Ti2Al3C4 in P63/mmc | PET-OMAD-S (machine-learned potential) | enthalpy of formation: -0.44 eV per atom
MgZn4O5 in Cm | DFT-PBE | enthalpy of formation: -1.68 eV per atom
MoRuPt4Si6 in Pm | PET-OMat-S (machine-learned potential) | enthalpy of formation: -0.59 eV per atom
KInP2S7 in C2 | DFT-PBEsol | enthalpy of formation: -0.54 eV per atom
cobalt(II) telluride in Cmcm | DFT-PBE (remark: doubtful: it includes the strain energy of another functional's geometry) | enthalpy of formation: -0.04 eV per atom; vs lab value: CoTe (NiAs type, P63/mmc): formation enthalpy -37.6 kJ/mol, or -0.195 eV/atom (298 K)
SnGeBi4Se8 in C2/m | rev-vdW-DF2 | enthalpy of formation: -0.38 eV per atom
PtAu4 in Im-3m | DFT-r2SCAN | enthalpy of formation: 0.37 eV per atom
Cd5OSe4 in I4/mmm | MACE-MPA-0 (machine-learned potential) | enthalpy of formation: -0.55 eV per atom
rock-salt sodium fluoride | PBE+D3(BJ) | enthalpy of formation: -2.79 eV per atom; vs lab value: formation enthalpy -136 kcal/mol (rock salt)
CsCuI3 in P63/mmc | DFT (LDA) (remark: doubtful: it includes the strain energy of another functional's geometry) | enthalpy of formation: -0.94 eV per atom
IrCuAl6 in P-6m2 | PET-MAD-S 1.6 (machine-learned potential) | enthalpy of formation: -0.33 eV per atom
Sr2HfZrO6 in Fm-3m | DFT-PBEsol | enthalpy of formation: -3.36 eV per atom
ordered Sn0.25Ge0.75 in P-4m2 | PET-OMat-S (machine-learned potential) | enthalpy of formation: 0.04 eV per atom
silver(I) chromate in Cmcm | DFT (LDA) (remark: doubtful: it includes the strain energy of another functional's geometry) | enthalpy of formation: -1.31 eV per atom; vs lab value: Ag2CrO4 (Pnma): formation enthalpy -731.5 kJ/mol (298 K, Barin's thermochemical tables)
W2Re2S7Se in P3m1 | PET-OMat-S (machine-learned potential) (remark: doubtful: it includes the strain energy of another functional's geometry) | enthalpy of formation: -0.51 eV per atom
antiperovskite Sc3AlC | PET-MAD-S 1.6 (machine-learned potential) | enthalpy of formation: -0.72 eV per atom
nickel germanide in P6_3/mmc | DFT-PBE | enthalpy of formation: -0.24 eV per atom
LaLuAl2O6 in R32 | optB88-vdW | enthalpy of formation: -3.63 eV per atom
Sn2SeCTe5 in P3m1 | rev-vdW-DF2 | enthalpy of formation: 0.37 eV per atom
FeCo2Pd in P4mm | DFT-PBE | enthalpy of formation: 0.01 eV per atom
spinel cobalt orthotitanate in Fd-3m | DFT (LDA) (remark: doubtful) | enthalpy of formation: -1.88 eV per atom; vs lab value: formation enthalpy -1447 kJ/mol (298 K)
Ge2Al2O5 in P-3m1 | r2SCAN+rVV10 | enthalpy of formation: -1.87 eV per atom
ordered GaP0.5As0.25Sb0.25 in Pmm2 | DFT-PBE | enthalpy of formation: -0.29 eV per atom
Rb2PbGeO4 in C2 | DFT-r2SCAN | enthalpy of formation: -1.63 eV per atom